Calculated properties

At the HSE06 level, TiS2 (I-42d) (remark: doubtful: the cells may differ in a second way, such as a distortion that only some of them made, so their differences needn't come from the stated change) shows a computed Eg of 2.18 eV. Experiment gives TiS2 (P-3m1) a band gap of 0.3 eV (give or take 0.1, an indirect gap, at an unstated temperature, by angle-resolved photoemission, on a nearly stoichiometric sample).

According to HSE06@PBE, a sheet of GeC (P-6m2) (3 layers) has a computed Eg of 2.23 eV.

At the AM05 level, the (0 1 0) surface plane of TaNb (Cmme) (slab thickness = 4.7 Å) shows a computed Eg of 0.00 eV.

At the HSE06@PBE level, LaSi2TaO8 (I-4m2) shows a computed Eg of 4.96 eV.

According to HSEsol, the (001) surface of HfGeO4 (P2/c) (9.9 Å film) has a computed Eg of 4.29 eV.

At the r²SCAN0 level, the (1 1 0) surface plane of chalcopyrite CuAlSe2 (slab thickness = 8.0 Å) shows a computed Eg of 3.34 eV. When bulk CuAlSe2 (chalcopyrite, I-42d) is measured, the band gap is 2.71 eV.

According to PBEsol, the (100) surface of Si5C2Ge3 (I-4m2) (3.6 Å film) has a computed Eg of 0.00 eV.

According to HSE06+D3(BJ), the (11-20) surface plane of HgCd2S2Se (P3m1) (slab thickness = 8.4 Å) has a computed Eg of 2.14 eV.

According to WC, ilmenite NaNbO3 has a computed Eg of 3.99 eV. As measured, NaNbO3 (Pbcm) has a band gap of 3.26 eV.

At the SCAN level, Ge3Si5 (Cm) shows a computed Eg of 0.76 eV.

At the LDA level, a two-dimensional (2D) nanosheet of CrPS4 (C2/m) (layer count 2) shows a computed Eg of 0.42 eV. In experiments on bulk CrPS4 (C2/m), the optical gap is 1.4 eV (optical absorption edge).

According to PBE0@PBE, SnGeN2 (Ima2) has a computed Eg of 1.94 eV.

According to r2SCAN, Cs2PbCl6 (I4/mmm) has a computed Eg of 1.69 eV.

At the PBEsol level, the (110) surface of L10 NiPt (P4/mmm) (3.8 Å film) shows a computed Eg of 0.00 eV. When bulk Pt0.5Ni0.5 (alloy, disordered fcc, Fm-3m) is measured, the band gap is 0 eV (a metal, no gap).

According to PBE, the (11-20) surface of Sn2SiGe3 (P3m1) (6.4 Å film, hydrogen-capped) has a computed Eg of 1.06 eV.

According to r²SCAN+SOC, the (111) surface of Ag (Fm-3m) (21.1 Å film) has a computed Eg of 0.00 eV. In the lab, bulk Ag (Fm-3m) shows a band gap of 0 eV (a metal, no gap).